DFT results

cubic Cs2BeTiO4 [F-43m] by r2SCAN meta-GGA → E_form -2.66 eV per atom
Ti2AlN MAX phase, (10-12) surface plane by r2SCAN+rVV10 → work function Φ 3.70 eV
InP subjected to +0.6% strain with Ge impurities at a density of 1×10¹³ cm⁻³ by VASP (r2SCAN) → binding energy 95.2 meV, r_rms 1.35 nm
hexagonal SrPtP [P63/mmc] by r2SCAN meta-GGA → volumetric mass density 7.90 g cm⁻³, energy above the convex hull of competing phases 16 meV per atom, crystal binding energy relative to isolated atoms 4.86 eV per atom, density of states at the Fermi level 0.49 per eV per atom
trigonal LiAcTe2 [P3m1] by r2SCAN+rVV10 → volumetric mass density 5.49 g cm⁻³, energy above the convex hull of competing phases 76 meV per atom, crystal binding energy relative to isolated atoms 4.17 eV per atom
tetragonal CaIrSi3 [I4mm] by r2SCAN meta-GGA → volume per atom 17.3 A^3/atom
monoclinic Ge2SeS [P21/m], (100) surface plane by r2SCAN+rVV10 → semilocal IP 4.92 eV, semi-local DFT electron affinity (EA) 3.78 eV [lab value: Ge2SeS (alloy, Pnma): ionisation energy = 5.6 eV (XPS)]
γ-CsPbI3 [Pnma] by r2SCAN+rVV10 → volume per atom 46.7 A^3/atom [lab value: volume = 47.46 Å³/atom (295 K, diffraction)]
orthorhombic MgIr2B2 [Fddd], (111) surface plane by BEEF-vdW, on RPBE's structures → energy of adsorption Ead of oxygen at the BEEF-vdW level -1.29 eV
aluminum-doped 4H-SiC with a doping concentration of 10^17 cm⁻³, grown at 1500 °C and anion share 1 by HSE06 defect energies in mass action (remark: in holes, at the solubility limit) → log10 of the doping limit in cm⁻³ 18.08
CaPdH2 [P4/mmm], (112) surface by r2SCAN+rVV10 → γ_surf 0.94 J m-2
perovskite Sc3AlN by r2SCAN meta-GGA → volumetric mass density 3.42 g cm⁻³, energy above the convex hull of competing phases -81 meV per atom, crystal binding energy relative to isolated atoms 5.29 eV per atom, density of states at the Fermi level 0.48 per eV per atom
Ca2Co4Al9Si5 [P-3m1] by r2SCAN meta-GGA → magnetic moment 0.00 μB per atom
B2 ScZn by DFT (PBE) → volumetric mass density 4.87 g cm⁻³, energy above the convex hull of competing phases -71 meV per atom, crystal binding energy relative to isolated atoms 2.99 eV per atom, density of states at the Fermi level 0.99 per eV per atom
Li2AcRh3 [P6/mmm], (10-11) surface by r2SCAN meta-GGA → γ_surf 1.09 J m-2
rhombohedral CaPtF6 [R-3] by r2SCAN+rVV10 → calculated band gap 3.23 eV
Pt contact on Ge(110) with 3 monolayers of CdS in between by our DFT code (LDA) → Schottky barrier to the conduction band 0.655 eV, log10 of the midgap density of states 13.11 per eV and cm², interfacial work of separation 1.29 J m-2
GaAs–GaP alloy (50% GaP) doped with Mg to 10^18.9 cm⁻³, grown at 1000 °C, anion share 0.8 and a hydrogen partial pressure of 10^−2 bar, with a post-growth anneal at 500 °C by our DFT code (r2SCAN) → log₁₀ of the hole density in cm⁻³ 18.90, log10 of the solubility limit in cm⁻³ 19.69, chemical potential excess over saturation -0.388 eV
trigonal BiAlTeO6 [P312], (0001) surface plane by HSE06, with the vacuum from r2SCAN+rVV10 → IP (HSE06) 5.69 eV, depth of the HSE06 conduction band minimum below the vacuum level 1.79 eV
CaTe [P63/mmc] by r2SCAN+rVV10 → calculated band gap 2.00 eV [lab value: CaTe (Fm-3m): optical gap = 4.1 eV]
Si(111) terminated with 2/3 H and 1/3 Br under −1.5% strain by DFT (PBEsol) → ΔE_graft -0.258 eV per site
Sr2P2Se6 [P21/c] by r2SCAN+rVV10 → volumetric mass density 4.43 g cm⁻³, energy above the convex hull of competing phases -154 meV per atom, crystal binding energy relative to isolated atoms 3.86 eV per atom
monoclinic ThN2H2 [P21/m] by r2SCAN+rVV10 → E_form -1.05 eV per atom
rhombohedral Pr3ZnPO4 [R-3m] by HSE06 hybrid DFT (remark: 4f levels left out) → calculated smallest direct gap 2.19 eV
cubic perovskite RbPaO3, (110) surface plane by r2SCAN+rVV10 → γ_surf 1.24 J m-2
tetragonal TmScPt [I4/mmm] by r2SCAN meta-GGA (remark: 4f moments left out; the magnetic order is undecided) → magnetic moment 0.17 μB per atom
monoclinic ZrTaTe4 [C2/m] by r2SCAN+rVV10 → interlayer sliding barrier 3.27 meV/Å², barrier height for layer gliding (at the higher-barrier gap where there are two) 3.27 meV/Å²
(Me2N)2GeH2 (T = 140 °C) by our DFT code (PBE-D3) → saddle-point energy on oxide -0.11 eV, reaction energy on the oxide surface -0.44 eV, log10 of the oxide selectivity 6.31, log10 of the saturation exposure for the hole, in Pa·s 1.83
InGe2SbO8 [C2/c] by an optimally tuned hybrid (PBE-based) → tuned short-range exact-exchange mixing parameter 25.6 %, position variance ⟨r²⟩ − ⟨r⟩² of the tuning Wannier function 0.82 Å²
Ba2Ni3 [P-3m1] by DFT (PBEsol) → E_form -0.06 eV per atom
monoclinic TlAsO2 [Cc] by r2SCAN+rVV10 → volume per atom 18.6 A^3/atom
rhombohedral Mg2RhTaO6 [R3] by DD-r2SCANH with spin-orbit coupling → Eg^dir − Eg (DD-r2SCANH) 0.05 eV